formula; symmetry; case; method; result; observed
rhombohedral Li3OF; R-3c; -; r²SCAN; volume per atom 9.1 Å3/atom; -
chalcopyrite In0.5Ga0.5P; I-42d; -; an optimally tuned hybrid with spin-orbit coupling; computed band gap 1.96 eV; In0.5Ga0.5P (phase not stated): band gap = 1.8 eV
TaBi7H2; C2/m; -; GGA-PBEsol; computed band gap 0.00 eV; -
monoclinic rubidium sodium magnesium chloride RbNaMgCl4; P21/c; -; r²SCAN; volume per atom 25.4 Å3/atom; -
rhombohedral ordered MgSe0.5S0.5; R-3m; -; r2SCAN+rVV10; E_form -1.57 eV atom⁻¹; -
rhombohedral Zn-Al compound ZnAl; R-3m; -; r2SCAN, for the best-conducting or the mean polarisation; lowest plasmon energy ħω_p (highest-conductivity or averaged polarization) 14.29 eV; -
Sc2TcAl; Fm-3m; -; r2SCAN+rVV10; magnetic moment per atom 0.00 Bohr magnetons per atom; -
tetragonal SrBe11As2P6; I-4m2; temperature: 300; r2SCAN+rVV10; "average LTC at room temperature excluding isotope scattering, from r2SCAN Boltzmann transport calculations 9.02 W/mK; four-phonon contribution to the total scattering rate of heat-carrying phonons at room temperature (BTE, r2SCAN) 9.1 %; thermal-conductivity-weighted median phonon mean free path at room temperature from r2SCAN BTE calculations 13.9 nm"; -
Ti6Sn2O; P-3m1; -; r²SCAN; "root mean square Fermi velocity 1.85 10⁵ m/s; a-axis plasma energy ħω_p 1.78 eV; ωp,b 1.78 eV; c-axis plasma energy ħω_p 2.40 eV"; -
rhombohedral calcium magnesium telluride Ca2MgTe3; R-3m; -; r2SCAN+rVV10; bulk modulus 45 GPa; -
dry ice (carbon dioxide); -; (221) facet; r2SCAN+rVV10; surface energy σ 0.14 J m-2; -
rhombohedral ScIn(BO3)2; R-3; -; r²SCAN; computed lowest direct bandgap 5.14 eV; -
tetragonal zircon BiVO4; I41/amd; -; r²SCAN; volume per atom 14.3 Å3/atom; volume = 14.63 Å³/atom (diffraction)
orthorhombic Na-Ba-Ag compound NaBaAg(170) slab; Cmcm; -; r²SCAN; surface energy σ 0.36 J m-2; -
Li2CrO3; Fddd; -; r2SCAN+U; E_form -2.23 eV atom⁻¹; -
orthorhombic cesium indium oxide CsInO2; Pnma; -; r²SCAN; "elastic shear modulus 11 GPa; Young's modulus E 31 GPa"; -